First-principles data

Zr2Ge (space group P4/nmm) / PBEsol / bulk modulus 126 GPa
As3CrMoP (space group Cm) / PET-OMat-S (machine-learned potential) / bulk modulus 125 GPa
As4GeIn2Zn (space group I-42m) / PBEsol / bulk modulus 61 GPa
full-Heusler Fe2SiTi, on the lattice of TiFe2Ge / LDA / bulk modulus 221 GPa
C2Cr3Mo2 (space group C2/m) / HSE06 / bulk modulus 344 GPa
O9PbTa7 (space group P4/mmm) / HSE06 / bulk modulus 240 GPa
C2Hf3S2Sc (space group P3m1) / MACE-MPA-0 (machine-learned potential) / bulk modulus 162 GPa
InSbSeTe2 (space group R3m) / PET-OMAD-S+D3(BJ) (machine-learned potential) / bulk modulus 47 GPa
AsBi2Hf6 (space group P-62m), on the lattice of Hf6Sb2As / PBEsol / bulk modulus 144 GPa
IrKSe2 (space group R-3m) / r2SCAN / bulk modulus 64 GPa
AlCuIr2 (space group P4/mmm) / r2SCAN / bulk modulus 256 GPa
Cr3Mo4Nb2 (space group P-3m1) / MACE-MPA-0 (machine-learned potential) / bulk modulus 280 GPa
Bi2NbSi2Zr (space group P4mm) / PBEsol / bulk modulus 115 GPa
H6LiNa2Rh (space group P-3m1) / MACE-MPA-0 (machine-learned potential) / bulk modulus 26 GPa
Ag2AuCdSc4 (space group R-3m) / PBEsol / bulk modulus 93 GPa
Ag2SbAsSe4 (space group Imma) / PET-MAD-S 1.6 (machine-learned potential) / bulk modulus 63 GPa
Cu3Sb (space group Pm-3m) / PBEsol / bulk modulus 127 GPa
ScBiO4 (space group Cmmm) / LDA / bulk modulus 174 GPa
Co5Ni7 (space group Cmmm) / r2SCAN / bulk modulus 223 GPa
Na2Nb2SSe3 (space group P3m1) / PBEsol / bulk modulus 71 GPa
AuCu21Ir2 (space group P2/m) / PET-OMat-S (machine-learned potential) / bulk modulus 152 GPa
BeGeHgSe4 (space group I-4) / PET-OMAD-S (machine-learned potential) / bulk modulus 42 GPa
CdHg4Se2Te3 (space group I-4m2) / SG4 / bulk modulus 44 GPa
B2Co2Mg (space group I4/mmm) / HSE12s / bulk modulus 161 GPa
InSb (space group R3m), on the lattice of BiSb / PBEsol / bulk modulus 23 GPa; vs experiment: unstrained InSb (zincblende, F-43m): bulk modulus = 47 GPa
BaS3Sn (space group Pm-3m), at 12 GPa / r2SCAN / bulk modulus 114 GPa
Co3Ni4Pd (space group Pmm2) / EAM (force field) / bulk modulus 171 GPa
delta-TaN (space group Fm-3m) / SOGGA11 / bulk modulus 350 GPa; vs experiment: TaN (P-6m2): bulk modulus = 369 GPa (powder, synchrotron XRD in a diamond anvil cell to 41 GPa)
Al6CoRhW4 (space group P-3m1) / PET-OMat-S (machine-learned potential) / bulk modulus 186 GPa
Ni3PtTa8 (space group Ibam) / EAM (force field) / bulk modulus 170 GPa
Ba2Cd4CoIr (space group Amm2) / SevenNet-l3i5 (machine-learned potential) / bulk modulus 32 GPa
CuFe2Ru9 (space group P4/mmm) / PET-OMat-S (machine-learned potential) / bulk modulus 237 GPa